[r2SCAN] Heusler Cu₂ZrAl: shear modulus = 55.3 GPa, Young's modulus of elasticity = 147 GPa
[PBE] B-Nb₂O₅: shear modulus = 56.3 GPa, Young's modulus of elasticity = 144 GPa; vs lab value: Nb2O5 (P2/m): shear modulus 58.5 GPa (polycrystal, 295 K, sonic resonance); Nb2O5 (phase not stated): Young's modulus 180 GPa (298 K)
[r2SCAN] Cr₆Re₅C₇ (space group P6̄m2, #187): shear modulus = 237 GPa, Young's modulus of elasticity = 588 GPa
[r2SCAN] KHgVO₄ (space group Cmcm, #63): shear modulus = 16 GPa, Young's modulus of elasticity = 43 GPa
[r2SCAN] Sc3Ni2Al4 (space group P-6): shear modulus = 62 GPa, Young's modulus of elasticity = 155 GPa
[r2SCAN] TlSbSe2 (space group P-1): shear modulus = 10 GPa, Young's modulus of elasticity = 27 GPa
[r2SCAN] MgNb2Si2 (space group P4/mbm), no spin: shear modulus = 92 GPa, Young's modulus of elasticity = 231 GPa
[r2SCAN] Ra₉Pr₄W₁₁O₄₈ (space group P4̄, #81): shear modulus = 26 GPa, Young's modulus of elasticity = 70 GPa
[PBE] Ta₂V₃Al₁₅ (space group I4/mmm, #139): shear modulus = 101 GPa, Young's modulus of elasticity = 238 GPa
[r2SCAN] CsReON₂ (space group Pbcm, #57): shear modulus = 14 GPa, Young's modulus of elasticity = 36 GPa
[r2SCAN] MnRh (space group Pm3̄m, #221): shear modulus = 64 GPa, Young's modulus of elasticity = 172 GPa
[r2SCAN+rVV10] Rb₃LiPb₂O₆ (space group C2/m, #12): shear modulus = 37 GPa, Young's modulus of elasticity = 96 GPa
[r2SCAN+rVV10] Cs₂BiIO₆ (space group Fm3̄m, #225): shear modulus = 56 GPa, Young's modulus of elasticity = 143 GPa
[r2SCAN] Ag2O3 (space group Fdd2): shear modulus = 39 GPa, Young's modulus of elasticity = 102 GPa
[r2SCAN] V4Os3Si (space group Im-3m): shear modulus = 117 GPa, Young's modulus of elasticity = 301 GPa
[r2SCAN] YZnSn (space group P6₃/mmc, #194): shear modulus = 49 GPa, Young's modulus of elasticity = 119 GPa
[PBE] Na₂MgSn (space group P6₃/mmc, #194): shear modulus = 18 GPa, Young's modulus of elasticity = 43 GPa
[r2SCAN+rVV10] AgHgBr₃ (space group Cm, #8): shear modulus = 7 GPa, Young's modulus of elasticity = 18 GPa
[r2SCAN] TiV4Al2C3 (space group R-3m): shear modulus = 146 GPa, Young's modulus of elasticity = 349 GPa
[r2SCAN] LaNiIr4 (space group P-6m2): shear modulus = 92 GPa, Young's modulus of elasticity = 244 GPa
[r2SCAN+rVV10] NpTeSe (space group Immm, #71): shear modulus = 36 GPa, Young's modulus of elasticity = 89 GPa
[r2SCAN] La₂YbO₄ (space group Fd3̄m, #227): shear modulus = 39 GPa, Young's modulus of elasticity = 104 GPa
[r2SCAN+rVV10] Rb₂NaAu₃Bi₂ (space group R3m, #160): shear modulus = 9 GPa, Young's modulus of elasticity = 24 GPa
[r2SCAN+rVV10] NaTl₂SbTe₄ (space group I4̄2m, #121): shear modulus = 6 GPa, Young's modulus of elasticity = 16 GPa
[r2SCAN] Ca₃Gd₂Nb₅N₁₀ (space group R3̄m, #166): shear modulus = 142 GPa, Young's modulus of elasticity = 349 GPa
[r2SCAN+rVV10] Pb₆Mg₂Ge₁₁O₃₀ (space group R3̄, #148): shear modulus = 28 GPa, Young's modulus of elasticity = 71 GPa
[r2SCAN] Cr2CoIr2B4 (space group Cmmm): shear modulus = 141 GPa, Young's modulus of elasticity = 357 GPa
[PBE] LiIrB (space group Fddd): shear modulus = 69 GPa, Young's modulus of elasticity = 183 GPa
[r2SCAN+rVV10] TlSbTe₂ (space group P1̄, #2): shear modulus = 10.5 GPa, Young's modulus of elasticity = 27.3 GPa
[r2SCAN] MgCoGa₅ (space group P4/mmm, #123): shear modulus = 28 GPa, Young's modulus of elasticity = 75 GPa
[r2SCAN] GdIrPt (space group Imma, #74): shear modulus = 83 GPa, Young's modulus of elasticity = 219 GPa
[r2SCAN+U] MnO₂ (space group Pa3̄, #205): shear modulus = 161 GPa, Young's modulus of elasticity = 400 GPa